Computed values

r²SCAN run on BBeP2 in P-4m2 finished: cell volume per atom = 13.1 Å^3/atom
GGA-PBEsol run on MgNaSb in P4/nmm finished: fully quasi-harmonic average linear thermal expansivity at 300 K using the PBEsol functional = 29.0 ×10⁻⁶ K⁻¹, proportion of the expansion from γ > 0 modes offset by γ < 0 modes at 300 K in PBEsol = 0.0 %, adiabatic temperature rise per unit pressure at 300 K (PBEsol) = 15.4 K/GPa
r2SCAN+rVV10 run on As2MgO6 in P-31m finished: cell volume per atom = 9.9 Å^3/atom
HSE run on alpha-BaCu2S2 finished: calculated Eg (direct) = 2.07 eV [experiment: band gap = 2.3 eV (α)]
r²SCAN run on Cs3LuO6Sc2 in Pna21, temperature: 300 finished: lattice thermal conductivity along the most conductive direction at 300 K (BTE, r2SCAN) = 0.98 W/mK, average lattice thermal conductivity κL at 300 K without isotope scattering (Boltzmann transport equation, r2SCAN) = 0.86 W/mK, Γ_4ph/Γ_total of heat-carrying phonons at 300 K (r2SCAN, BTE) = 24 %, cutoff MFP giving half of the total lattice thermal conductivity at 300 K by the BTE with the r2SCAN meta-GGA = 6.1 nm
r²SCAN run on RbOH·H2O in Cm finished: mass per unit volume = 2.86 g/cm3, energy above the convex hull of competing phases = -26 meV/atom
r2SCAN+rVV10 run on AsITe in Pmn21 finished: total magnetic moment per atom = 0.00 Bohr magnetons per atom
HSE run on CaMgSi in F-43m finished: calculated band gap = 1.08 eV [experiment: CaMgSi (Pnma): band gap = 0.26 eV (photoemission)]
r²SCAN run on ScNiC2 in P4/nmm finished: calculated band gap = 0.00 eV
r2SCAN+rVV10 run on RbB2F7 in P1 (remark: without LO-TO splitting) finished: highest Γ-point phonon frequency = 1262 1/cm
r²SCAN run on Ba2CuLuO4 in P4/mmm finished: total magnetic moment per atom = 0.00 Bohr magnetons per atom
r²SCAN run on Be2Co in I4/mmm finished: total magnetic moment per atom = 0.00 Bohr magnetons per atom
r²SCAN run on CsLi2TlCl4 in P-4m2 finished: ion-clamped dielectric constant (r²SCAN) = 3.10
r2SCAN+rVV10, from the optical spectrum run on 2H-TaS2 in P63/mmc finished: conduction-electron plasma energy = 2.31 eV [experiment: plasma energy = 2.98 eV (roughly, in the basal plane, from the integrated optical conductivity, on a single crystal)]
r2SCAN+D4 run on Cl2ILi in R-3m finished: min. optical phonon freq. = 75 1/cm, top of the phonon spectrum at Γ with the LO–TO correction applied = 312 1/cm, total hyperbolic bandwidth = 91 1/cm, lowest polar phonon frequency = 89 1/cm
HSE run on beta-Lu2O7Si2 finished: cell volume per atom = 12.6 Å^3/atom [experiment: volume = 12.51 Å³/atom (293 K, diffraction)]